DFT results

Within PET-OMat-S (machine-learned potential), MoPdSi2 [P21] is found to have a volume per atom of 14 Å³ per atom. bcc potassium was studied in DFT-PBE (remark: doubtful), where its volume per atom equals 72 Å³ per atom. Measurements on it find a volume of 71.77 Å³/atom (66 K, diffraction). GeSi2 [P-3m1] was studied in DFT-r2SCAN, where its volume per atom equals 21 Å³ per atom. zinc-blende gallium nitride [F-43m] (+2.4% uniaxial strain along [001]) was studied in r²SCAN+rVV10, where its volume per atom equals 11 Å³ per atom. In the lab, unstrained GaN (P63mc) shows a volume of 11.52 Å³/atom (diffraction). ordered Ge0.875Si0.125 [Cmm2] (+1% biaxial strain in the (001) plane) was studied in GFN1-xTB (tight binding), where its volume per atom equals 24 Å³ per atom. Within DFT-PBEsol, Ti2NbN3 [I4/mmm] (-1.2% biaxial strain in the (001) plane) is found to have a volume per atom of 10 Å³ per atom. Within DFT-r2SCAN, SnSi2Ge3 [Imm2] (-0.5% uniaxial strain along [001]) is found to have a volume per atom of 23 Å³ per atom. Zr4Al2CN [P-3m1] was studied in DFT-PBEsol, where its volume per atom equals 17 Å³ per atom. Within SevenNet-l3i5 (machine-learned potential), CaSnZr2S6 [P4/mmm] is found to have a volume per atom of 25 Å³ per atom. Within PET-MAD-S 1.6 (machine-learned potential), B2 AgLa (+2% biaxial strain in the (001) plane) is found to have a volume per atom of 27 Å³ per atom. In experiments on unstrained AgLa (Pm-3m), the volume is 26.58 Å³/atom (diffraction). Within DFT-r2SCAN, PtPdSi2 [Pmn2_1] (+3% uniaxial strain along [010]) is found to have a volume per atom of 15 Å³ per atom. Within MACE-MPA-0 (machine-learned potential), ordered In0.25Ga0.25Al0.5Sb [P3m1] (P3m1 order with 20% unlike pairs) is found to have a volume per atom of 31 Å³ per atom. Within DFT (LDA), CrWMo2O12 [Imm2] is found to have a volume per atom of 13 Å³ per atom. YSc2InN4 [Pmm2] (-2% biaxial strain in the (001) plane) was studied in PET-OMAD-S (machine-learned potential), where its volume per atom equals 12 Å³ per atom. Within MACE-MPA-0 (machine-learned potential), Fe5Co3 [C2/m] (-1.2% biaxial strain in the (001) plane) is found to have a volume per atom of 12 Å³ per atom. ordered Cd0.5Zn0.5Se [P3m1] (-1% uniaxial strain along [1-100]) was studied in DFT-PBEsol, where its volume per atom equals 25 Å³ per atom. ordered Ta0.2Nb0.8N [P-6m2] (-1% uniaxial strain along [11-20]) was studied in PET-OMat-S (machine-learned potential), where its volume per atom equals 11 Å³ per atom. Within vdW-DF-C09, NiHf2 [Fm-3m] is found to have a volume per atom of 19 Å³ per atom. Experiment gives NiHf2 (I4/mcm) a volume of 17.95 Å³/atom (diffraction). Within DFT (LDA), SnZnO2 [P-4m2] is found to have a volume per atom of 14 Å³ per atom. Within DFT-PBE, Fe3GeS4O [P-6m2] (+1.2% biaxial strain in the (0001) plane) is found to have a volume per atom of 17 Å³ per atom. Within SevenNet-l3i5 (machine-learned potential), Hf3NbFe8 [P3m1] (-1.6% uniaxial strain along [0001]) is found to have a volume per atom of 14 Å³ per atom. ordered Mg0.5Zn0.5O [R-3m] (-3% biaxial strain in the (0001) plane) was studied in rigid-ion Morse (force field), where its volume per atom equals 9 Å³ per atom. Within rev-vdW-DF2, HfPtSe4 [P2/m] (+3% biaxial strain in the (100) plane) is found to have a volume per atom of 24 Å³ per atom. In2NBr [P-6m2] was studied in rVV10, where its volume per atom equals 27 Å³ per atom.